First-principles data

crystal; symmetry; functional; cell volume per atom [Å³/atom]; experimental value
hexagonal LiBa3Pd; P63/mmc, no. 194; r²SCAN+rVV10; 46.1; -
orthorhombic Tl2HgO2; C2221, no. 20; r²SCAN+rVV10; 21.5; -
triclinic GeSbH4Cl3; P1, no. 1; r²SCAN+D4; 20.4; -
trigonal Li2TcI6; P-31m, no. 162; r²SCAN+rVV10; 32.6; -
orthorhombic EuIF; Pnma, no. 62; r²SCAN+rVV10; 26.4; -
monoclinic ordered K0.5Li0.5FeO2; Pc, no. 7; r²SCAN; 14.4; -
monoclinic Mg3Ni2Al2O8; C2/m, no. 12; GGA-PBEsol; 9.2; -
Ruddlesden-Popper Sr2TiO4; I4/mmm, no. 139; r²SCAN+U; 13.6; volume = 13.58 Å³/atom (diffraction)